Calculated properties

Compound; Symmetry; System; experimental value; Method; Remark; Result
hexagonal Pd₅In; P-62m; -; -; r2SCAN+rVV10; -; E_form -0.35 eV atom⁻¹
monoclinic GeSi₃C₃Sn; Cm; +0.5% (010) biaxial strain; -; r2SCAN; -; "cell length a 6.822 Å; length of lattice vector b 6.857 Å; unit-cell edge length c 5.796 Å; volumetric mass density 4.634 g/cm³; average nearest-neighbor distance 2.003 Å; shortest bond length from Ge to its first coordination sphere 2.259 Å"
trigonal Hf₃SSeTe₄; P3m1; -; -; rev-vdW-DF2; -; density of states within about 0.2 eV of the Fermi energy 0.197 states/eV per atom
cubic Hf₂MnRu; Fm-3m; -; -; r2SCAN; -; "density of states within about 0.2 eV of the Fermi energy 0.754 states/eV per atom; mean Fermi speed 3.932 10⁵ m/s; spin polarization near the Fermi level -67.13 %; max. atomic spin moment ms 0.793 μB"
orthorhombic ordered Co₂Ga₀.₅Al₀.₅Sn; Pmmm; -; -; LDA; doubtful: it includes the strain energy of another functional's geometry; E_form -0.05 eV atom⁻¹
tetragonal PtRhB₂; I-4m2; -; -; PBEsol; -; "density of states within about 0.2 eV of the Fermi energy 0.477 states/eV per atom; mean Fermi speed 4.823 10⁵ m/s"
orthorhombic Y₂AlSi₂; Immm; -; -; PET-OMAD-S (machine-learned potential); without LO-TO splitting; highest phonon wavenumber at q = 0 (without LO–TO splitting) 387 cm⁻¹
orthorhombic BaPtGe₃; Fmm2; -; BaPtGe3 (I4mm): volume = 21.31 Å³/atom (293 K, diffraction); r2SCAN; -; average volume per atom 21.7 Å³/atom
CaGaIn5; P4/mmm; -; -; WC; -; density of states within about 0.2 eV of the Fermi energy 0.408 states/eV per atom
A-type Y₂O₃; P-3m1; +2.4% biaxial strain in (0001), no Poisson relaxation; unstrained Y2O3 (Ia-3): band gap = 5.6 eV (approximate); PBEsol; -; calculated smallest direct gap 4.271 eV
In2GaAlAs3P; Cm; +1% biaxial strain in the (001) plane; -; MACE-MPA-0+D3(BJ) (machine-learned potential); -; "E(ε) − E(0) 1.376 meV/atom; direction-averaged in-plane stress σip (positive for tension) 0.887 GPa"
Ca2AsH; P-3m1; -; -; PBEsol; -; lowest zone-center optical phonon frequency (negative if imaginary) -456.5 cm⁻¹
rhombohedral ordered Hg₀.₂₅Mg₀.₇₅S₀.₅Te₀.₅; R3m; -; -; PBEsol; -; calculated smallest direct gap 0.251 eV
trigonal Hf₃Pt₂SSe₉; P3m1; ε_[1-100] = -0.5%, uniaxial; -; r2SCAN+rVV10; -; "E(ε) − E(0) 0.238 meV/atom; axial stress under uniaxial loading (tensile positive) -0.627 GPa"
delafossite CuAlO₂; R-3m; -; volume = 10.04 Å³/atom (diffraction); LDA; -; average volume per atom 9.6 Å³/atom
trigonal Ba₃Mg₂Cu₂Bi₄; P-3m1; -; -; PET-MAD-S 1.6 (machine-learned potential); -; E_form -0.75 eV atom⁻¹
tetragonal La₃AuGa₂; P4/mmm; -0.75% (001) biaxial strain; -; optPBE-vdW; -; average volume per atom 27.1 Å³/atom
hexagonal Pd₆GeSi₂; P-6; -; -; r2SCAN; -; "cell length a 6.549 Å; unit-cell edge length c 3.495 Å; volumetric mass density 9.813 g/cm³; average nearest-neighbor distance 2.481 Å"
cubic YCo₄Ga; F-43m; ε_[001] = -1%, uniaxial; -; r2SCAN; -; average volume per atom 14.0 Å³/atom
orthorhombic SnGe₈Pb₃; Pmm2; pressurized to 1.5 GPa; -; PBEsol; -; density of states within about 0.4 eV of the Fermi energy 0.172 states/eV per atom
tetragonal TiNb₂Mn₃; P4/mmm; ε_[100] = -0.5%, uniaxial; -; PBEsol+DMFT; -; calculated band gap 0.00 eV
tetragonal Cu₄TiTe₄; I-42m; ε_[110] = -0.75%, uniaxial; -; PBEsol; doubtful; "mean electronic dielectric constant ε∞ 13.76; direction-averaged n(0) 3.709"
monoclinic LiAg₂Al₃O₆; C2/m; -; -; PBEsol; -; E_form -2.19 eV atom⁻¹
monoclinic ordered AcLuTe₂.₅S₀.₅; Cm; -; -; HSE06; -; "avg. distance from S to its 2 NNs 2.764 Å; avg. distance from Te to its 2 NNs 3.010 Å"